DFT results

NNi3Sn (space group #221), biaxially strained by +3% in the (111) plane, cell otherwise fixed / DFT (r2SCAN) / lowest zone-center optical phonon frequency (negative if imaginary): -72.57 1/cm
Ga2Hf (space group #63) / DFT (r2SCAN) / lowest zone-center optical phonon frequency (negative if imaginary): 72.39 1/cm
beta-dimagnesium silicide / N12 / lowest zone-center optical phonon frequency (negative if imaginary): 271.5 1/cm
Ag2GeS3 (space group #36) / DFT (r2SCAN) / lowest zone-center optical phonon frequency (negative if imaginary): 26.23 1/cm / directionally averaged lattice thermal conductivity κL at 300 K: 0.382 W m⁻¹ K⁻¹ / orientation-averaged phonon thermal conductivity at 300 K for isotopically pure material: 0.384 W m⁻¹ K⁻¹ [measured: thermal conductivity 0.26 W/(m K) (polycrystal, 91% dense, 300 K, PPMS thermal transport)]
In4GaP3As2 (space group R3m), +1.5% uniaxial strain along [11-20] / MACE-MPA-0 (machine-learned potential) / lowest zone-center optical phonon frequency (negative if imaginary): 33.64 1/cm
C2HfSi (space group #26) / SevenNet-0 (machine-learned potential) / lowest zone-center optical phonon frequency (negative if imaginary): 74.99 1/cm
SrScPt2Zn (space group I-4m2) / DFT-PBEsol / lowest zone-center optical phonon frequency (negative if imaginary): 85.81 1/cm / phonon-limited basal-plane resistivity at 300 K: 21.65 uOhm cm / phonon resistivity ρph parallel to c at T = 300 K: 13.90 uOhm cm / total EPC strength λ: 0.210 / electronic MFP λe (T = 300 K): 10.88 nm
CoO2Pt (space group #166), +3% biaxial strain parallel to (10-10) / DFT-PBEsol / lowest zone-center optical phonon frequency (negative if imaginary): 153.4 1/cm
lanthanum orthotantalate (space group #141) / DFT (r2SCAN) / lowest zone-center optical phonon frequency (negative if imaginary): 80.59 1/cm / directionally averaged lattice thermal conductivity κL at 300 K: 5.616 W m⁻¹ K⁻¹ / basal-plane (⊥ c) lattice thermal conductivity at T = 300 K: 4.827 W m⁻¹ K⁻¹ / lattice thermal conductivity κL along c at 300 K: 7.194 W m⁻¹ K⁻¹ / orientation-averaged phonon thermal conductivity at 300 K for isotopically pure material: 5.619 W m⁻¹ K⁻¹
Ce3GaN (space group Pm-3m) / HISS (remark: doubtful) / lowest zone-center optical phonon frequency (negative if imaginary): 84.08 1/cm
Br4CdNa2 (space group #65) / PBEsol+D3(BJ) / lowest zone-center optical phonon frequency (negative if imaginary): 48.04 1/cm / average electronic part of the relative permittivity: 3.413 / static refractive index n(0) averaged over directions: 1.847
KRhSe2 (space group #160), biaxially strained by +3% in the (0001) plane, cell otherwise fixed / hybrid DFT (HSE06) / lowest zone-center optical phonon frequency (negative if imaginary): 86.42 1/cm
NbZrCN (space group R3m) / PET-OMat-S (machine-learned potential) / lowest zone-center optical phonon frequency (negative if imaginary): 144.5 1/cm
AlGa2N3 (space group #156), [0001] axis strained uniaxially by +1.5% / DFT-PBEsol / lowest zone-center optical phonon frequency (negative if imaginary): 121.2 1/cm / directionally averaged lattice thermal conductivity κL at 300 K: 120.4 W m⁻¹ K⁻¹ / basal-plane (⊥ c) lattice thermal conductivity at T = 300 K: 136.6 W m⁻¹ K⁻¹ / lattice thermal conductivity κL along c at 300 K: 88.11 W m⁻¹ K⁻¹ / orientation-averaged phonon thermal conductivity at 300 K for isotopically pure material: 132.9 W m⁻¹ K⁻¹
BeHgS2 (space group #26) / DFT (r2SCAN) / lowest zone-center optical phonon frequency (negative if imaginary): 28.98 1/cm
Ag3GaIn2Pd3Pt3 (space group #35) / DFT (r2SCAN) / lowest zone-center optical phonon frequency (negative if imaginary): 68.70 1/cm
CuAl (space group Pm-3m), +2.4% biaxial strain in the (001) plane / EAM (force field) / lowest zone-center optical phonon frequency (negative if imaginary): 326.1 1/cm
In4O9Sr3 (space group #146) / SevenNet-0 (machine-learned potential) / lowest zone-center optical phonon frequency (negative if imaginary): 76.81 1/cm
H6IrNaSr (space group #216) / SevenNet-l3i5 (machine-learned potential) / lowest zone-center optical phonon frequency (negative if imaginary): 109.2 1/cm
ScZr3 (space group #123) / DFT (r2SCAN) / lowest zone-center optical phonon frequency (negative if imaginary): 87.09 1/cm
ordered Cd0.75Hg0.25S0.5Se0.5 (space group #160), +3% biaxial strain parallel to (10-10) / Stillinger-Weber (force field) / lowest zone-center optical phonon frequency (negative if imaginary): 45.16 1/cm
KRhS2 (space group #166) / DFT (r2SCAN) / lowest zone-center optical phonon frequency (negative if imaginary): 114.7 1/cm / directionally averaged lattice thermal conductivity κL at 300 K: 12.80 W m⁻¹ K⁻¹ / basal-plane (⊥ c) lattice thermal conductivity at T = 300 K: 16.66 W m⁻¹ K⁻¹ / lattice thermal conductivity κL along c at 300 K: 5.085 W m⁻¹ K⁻¹ / orientation-averaged phonon thermal conductivity at 300 K for isotopically pure material: 12.99 W m⁻¹ K⁻¹
Mg2Ni3W (space group #123) / DFT-PBEsol / lowest zone-center optical phonon frequency (negative if imaginary): 93.81 1/cm
AlS6ScY2 (space group #146) / DFT (r2SCAN) / lowest zone-center optical phonon frequency (negative if imaginary): 102.9 1/cm / average electronic part of the relative permittivity: 6.447 / static refractive index n(0) averaged over directions: 2.539 / optical anisotropy Δn (ne − no): -0.007